We ran r2SCAN on Bi substituting for Sb (BiSb) in Ni3Sb (Pm-3n) (1 in 8) and found that its cell length a is 4.696 angstrom.

When Te substituting for Cu (TeCu) in orthorhombic copper germanate (1 in 8) is calculated with r2SCAN+D3(BJ) (remark: not the ground state), the cell length a is 8.393 angstrom, the length of lattice vector b is 2.982 angstrom, the c-axis lattice parameter is 4.936 angstrom, the mean dopant–neighbour distance over the 4 closest atoms is 2.126 angstrom and the volume change per atom is 5.180 %.

We ran r2SCAN on NaAlSi (P4/nmm) and found that its cell length a is 4.107 angstrom and its c-axis lattice parameter is 7.299 angstrom. Experimentally, it has a = 4.125, c = 7.368 Å (tetragonal anti-PbFCl type, single crystal, single-crystal X-ray diffraction).

When Hg substituting for Cu (HgCu) (site 1 of 2) in famatinite Cu3SbS4 (1 in 12) is calculated with r2SCAN, the cell length a is 5.442 angstrom, the c-axis lattice parameter is 10.79 angstrom, the mean dopant–neighbour distance over the 4 closest atoms is 2.557 angstrom and the volume change per atom is 3.167 %.

We ran r2SCAN on Co substituting for Cr (CoCr) in WMo3CrC5 (Amm2) (1 in 5) and found that its cell length a is 2.790 angstrom, its length of lattice vector b is 2.880 angstrom, its c-axis lattice parameter is 24.79 angstrom, its mean dopant–neighbour distance over the 6 closest atoms is 2.149 angstrom and its volume change per atom is -0.039 %.

When PdSnSe4 (C2/m) is calculated with r2SCAN+D3(BJ), the cell length a is 11.60 angstrom, the length of lattice vector b is 3.781 angstrom and the c-axis lattice parameter is 6.476 angstrom.

We ran r2SCAN on C substituting for N (CN) (next to 3 Hf and 3 Nb) in HfTiNbN3 (P3m1) (1 in 27) and found that its cell length a is 3.123 angstrom, its c-axis lattice parameter is 7.597 angstrom, its mean dopant–neighbour distance over the 6 closest atoms is 2.181 angstrom and its volume change per atom is 0.522 %.

We ran r2SCAN on S substituting for N (SN) (site 2 of 4) in ordered Hf0.375Zr0.625N (P-1) (1 in 16) and found that its cell length a is 3.255 angstrom, its length of lattice vector b is 5.662 angstrom, its c-axis lattice parameter is 10.80 angstrom, its mean dopant–neighbour distance over the 6 closest atoms is 2.494 angstrom and its volume change per atom is 3.060 %.

We ran r2SCAN on vanadium substituting for Nb in FeNbGe2 (P4/nmm) (1 in 8) and found that its cell length a is 3.635 angstrom, its c-axis lattice parameter is 9.187 angstrom, its mean dopant–neighbour distance over the 12 closest atoms is 2.836 angstrom and its volume change per atom is -0.843 %.

When O substituting for C (OC) (next to 4 Hf and 2 Zr) in HfZr2C3 (I4/mmm) (1 in 15) is calculated with r2SCAN, the cell length a is 3.312 angstrom, the c-axis lattice parameter is 14.05 angstrom, the mean dopant–neighbour distance over the 6 closest atoms is 2.395 angstrom and the volume change per atom is -0.289 %.

We ran r2SCAN on BaPb3 (R-3m) and found that its cell length a is 7.420 angstrom, its c-axis lattice parameter is 25.80 angstrom, its volumetric mass density is 9.220 g/cm³, its average nearest-neighbor distance is 3.384 angstrom and its shortest interatomic contact is 3.189 angstrom. In experiments on BaPb3 (R-3m), a = 7.287, c = 25.77 Å (hR9) and the density is 9.62 g/cm³ (Mg3In type, single crystal, X-ray density, single-crystal X-ray diffraction).

When HfV8Mo3 (P3m1) is calculated with r2SCAN, the cell length a is 5.012 angstrom and the c-axis lattice parameter is 8.055 angstrom.

We ran r2SCAN on Hg3Zn5S4Te4 (Pm) and found that its cell length a is 7.303 angstrom, its length of lattice vector b is 4.187 angstrom and its c-axis lattice parameter is 13.92 angstrom.

We ran PBEsol on Pb substituting for Fe in FeIr3 (Pm-3m) (1 in 8) (remark: doubtful: the cells may be in different spin or electronic states, so their differences needn't come from the stated change) and found that its cell length a is 3.805 angstrom, its mean dopant–neighbour distance over the 12 closest atoms is 2.785 angstrom and its volume change per atom is 5.090 %.

When TiPtSi (Pnma) is calculated with r2SCAN, the cell length a is 6.352 angstrom, the length of lattice vector b is 3.792 angstrom and the c-axis lattice parameter is 7.346 angstrom. Experiment gives it a = 6.336, b = 3.802, c = 7.337 Å (powder XRD, on the paper's own axes).

We ran r2SCAN on Sr substituting for Y (SrY) in fergusonite yttrium niobate (1 in 8) and found that its cell length a is 7.152 angstrom, its length of lattice vector b is 11.06 angstrom, its c-axis lattice parameter is 5.116 angstrom, its mean dopant–neighbour distance over the 8 closest atoms is 2.503 angstrom and its volume change per atom is 1.771 %.

When Mn3As (P21/m) is calculated with r2SCAN (remark: doubtful), the cell length a is 3.779 angstrom, the length of lattice vector b is 3.778 angstrom and the c-axis lattice parameter is 8.495 angstrom.

When Cu substituting for Ag (CuAg) (12-fold site) in Sr2Pt5Ag5 (Pmmm) (1 in 10) is calculated with r2SCAN, the cell length a is 4.467 angstrom, the length of lattice vector b is 5.507 angstrom, the c-axis lattice parameter is 9.542 angstrom, the mean dopant–neighbour distance over the 12 closest atoms is 2.933 angstrom and the volume change per atom is -1.244 %.

When Pt substituting for Co (next to 4 Al, 4 Co and 4 Ta) in Ta2Co3Al3 (P-4m2) (1 in 12) is calculated with PBEsol, the cell length a is 3.767 angstrom, the c-axis lattice parameter is 7.681 angstrom, the mean dopant–neighbour distance over the 12 closest atoms is 2.730 angstrom and the volume change per atom is 1.315 %.

When Zr6VGa2 (P-62m) is calculated with PBEsol, the cell length a is 7.533 angstrom, the c-axis lattice parameter is 3.620 angstrom, the volumetric mass density is 6.885 g/cm³, the average nearest-neighbor distance is 2.785 angstrom and the shortest interatomic contact is 2.643 angstrom.

When Ti substituting for vanadium (Ti_V) in kagome-staircase nickel orthovanadate (1 in 4) is calculated with r2SCAN, the cell length a is 5.862 angstrom, the length of lattice vector b is 11.39 angstrom, the c-axis lattice parameter is 8.202 angstrom, the mean dopant–neighbour distance over the 4 closest atoms is 1.841 angstrom and the volume change per atom is -0.002 %.

When Co2Pt (I4_1/amd) is calculated with PBEsol, the cell length a is 3.647 angstrom, the c-axis lattice parameter is 21.92 angstrom, the volumetric mass density is 14.26 g/cm³, the average nearest-neighbor distance is 2.534 angstrom and the shortest interatomic contact is 2.530 angstrom.

We ran r2SCAN on Zr substituting for Bi (ZrBi) in trirutile-type MgBi2O6 (1 in 8) and found that its cell length a is 4.850 angstrom, its c-axis lattice parameter is 9.739 angstrom, its mean dopant–neighbour distance over the 6 closest atoms is 2.100 angstrom and its volume change per atom is 0.058 %.

When Ta substituting for Nb in Zr3NbN4 (R-3m) (1 in 4) is calculated with r2SCAN, the cell length a is 3.219 angstrom, the c-axis lattice parameter is 31.28 angstrom, the mean dopant–neighbour distance over the 6 closest atoms is 2.175 angstrom and the volume change per atom is -0.047 %.

When a (010) film of Ba3IrO6 (about 12 Å thick (on the ordered crystal's own axes)) is calculated with PBEsol (remark: not the ground state), the cell length a is 6.280 angstrom, the length of lattice vector b is 10.37 angstrom, the average nearest-neighbor distance is 2.127 angstrom and the thickness between the outermost atoms is 11.16 angstrom.

When SrCu2O2 (I41/amd) is calculated with HSE06, the cell length a is 5.499 angstrom and the c-axis lattice parameter is 9.791 angstrom. As measured, it has a = 5.469, c = 9.826 Å (powder).

When CaCoTeO5 (C2/c) is calculated with HSE06, the cell length a is 6.850 angstrom, the length of lattice vector b is 9.242 angstrom, the c-axis lattice parameter is 7.468 angstrom, the volumetric mass density is 4.805 g/cm³, the average nearest-neighbor distance is 1.969 angstrom and the conventional-cell β is 116.3 deg.

When CdSiSb2 (I-42d) is calculated with r2SCAN, the cell length a is 6.393 angstrom and the c-axis lattice parameter is 11.88 angstrom.

We ran r2SCAN on TaCo2Al5 (I4/mmm) and found that its cell length a is 3.893 angstrom, its c-axis lattice parameter is 14.24 angstrom, its volumetric mass density is 6.675 g/cm³, its average nearest-neighbor distance is 2.475 angstrom and its shortest interatomic contact is 2.382 angstrom.

When IrCuAl2 (Cmme) is calculated with r2SCAN, the cell length a is 5.070 angstrom, the length of lattice vector b is 8.055 angstrom and the c-axis lattice parameter is 5.206 angstrom. Measurements on it find a = 5.065 Å (X-ray powder diffraction, on the paper's own axes).

We ran r2SCAN on Na substituting for Nb (NaNb) in NbRh3 (Pm-3m) (12.5% Na) and found that its cell length a is 3.868 angstrom, its mean dopant–neighbour distance over the 12 closest atoms is 2.778 angstrom and its volume change per atom is 0.121 %.

When Te substituting for Y in scheelite-type YVO4 (I41/a) (1 in 4) is calculated with HSE06, the cell length a is 5.048 angstrom, the c-axis lattice parameter is 11.25 angstrom, the mean dopant–neighbour distance over the 8 closest atoms is 2.413 angstrom and the volume change per atom is 1.647 %.